Simulation summary

When LaYCu2S2Te2 (Pc) is calculated with DFT (r2SCAN), the volume is 22.8 Å³ per atom.

We ran r2SCAN+rVV10 on Gd2S3-type scandia and found that its volume is 10.2 Å³ per atom. As measured, Sc2O3 (Ia-3) has a volume of 11.89 Å³/atom (296 K, diffraction).

When Ga4InIr5 (P4/mmm) is calculated with SevenNet-l3i5 (machine-learned potential), the volume is 14.9 Å³ per atom.

When Hf5Mo2N8Ti (P2/m) is calculated with DFT-PBEsol, the volume is 10.7 Å³ per atom.

We ran vdW-DF3-opt1 on Ga3In3Sr2Zn2 (C2) and found that its volume is 22.9 Å³ per atom.

We ran MACE-MPA-0 (machine-learned potential) on MgO2Zn (Pna21) and found that its volume is 12.2 Å³ per atom.

When CoScZr2 (Pnma) is calculated with MACE-MPA-0 (machine-learned potential), the volume is 20.3 Å³ per atom.

When C4MoTa4 (I4/m) is calculated with DFT-PBEsol, the volume is 11.7 Å³ per atom.

We ran DFT-PBEsol on AlGa3Ni2Y2 (Cm) and found that its volume is 16.9 Å³ per atom.

We ran DFT-PBEsol on SSbSc4SeTe (P2/m) and found that its volume is 21.2 Å³ per atom.

We ran DFT-PBEsol on Fe4Pd2Pt3 (C2/m) and found that its volume is 13.6 Å³ per atom.

We ran PET-OMAD-S+D3(BJ) (machine-learned potential) on Cs4MgAs2 (R-3m) and found that its volume is 43.7 Å³ per atom.

We ran DFT-PBEsol on Ag6Au2Mn (C2/m) and found that its volume is 16.5 Å³ per atom.

We ran r2SCAN+D3(BJ) on S2SeTe3Zr3 (P1) and found that its volume is 27.9 Å³ per atom.

When InSc2Zr (I4/mmm) is calculated with BEEF-vdW, the volume is 22.9 Å³ per atom.

We ran PET-MAD-S 1.6 (machine-learned potential) on HfTi4W (Cmmm) and found that its volume is 18.0 Å³ per atom.

We ran DFT-PBEsol on AlGaSe3 (Cc) and found that its volume is 27.4 Å³ per atom.

When Ag5Mg4Zr (P4/mmm) is calculated with DFT-PBEsol, the volume is 18.0 Å³ per atom.

We ran DFT (r2SCAN) on Ga5P2Sb3 (Imm2) and found that its volume is 25.1 Å³ per atom.

When Cd2ZnWO6 (P21/c) is calculated with DFT (r2SCAN), the volume is 11.5 Å³ per atom.

We ran DFT-PBEsol on InLaMgZn2 (I-4m2) and found that its volume is 21.8 Å³ per atom.

We ran DFT-PBEsol on Ba3SSeTe (P2/m) and found that its volume is 36.4 Å³ per atom.

We ran EAM (force field) on Pd2PtZr (Cmcm) and found that its volume is 17.3 Å³ per atom.

We ran PET-MAD-S 1.6 (machine-learned potential) on tantalum hemicarbide (Ta2C) (P-31m) and found that its volume is 13.7 Å³ per atom. In the lab, Ta2C (P-3m1) shows a volume of 13.77 Å³/atom (293 K, diffraction).

We ran r2SCAN+D4 on CuSO4 (P21/m) (remark: not the ground state) and found that its volume is 12.4 Å³ per atom. In the lab, CuSO4 (Pnma) shows a volume of 11.30 Å³/atom (diffraction).

We ran OFR2 on AgLi3O4 (Pmmm) and found that its volume is 12.2 Å³ per atom.

We ran MACE-MPA-0 (machine-learned potential) on Ni2PtSc3 (P4/mmm) and found that its volume is 16.6 Å³ per atom.

When Ag5Al2CuNi2 (Pm) is calculated with MACE-MPA-0 (machine-learned potential), the volume is 15.6 Å³ per atom.

We ran PET-OMat-S (machine-learned potential) on Ag3CuP4Se4 (Pm) and found that its volume is 22.5 Å³ per atom.

When MgNi3 (P63/mmc) is calculated with DFT-PBEsol, the volume is 11.8 Å³ per atom.

We ran hybrid DFT (HSE06) on Cd2Mg2SeTe3 (Pm) and found that its volume is 32.7 Å³ per atom.

When Ga6SSe2Y6 (C2/m) is calculated with DFT (r2SCAN), the volume is 21.9 Å³ per atom.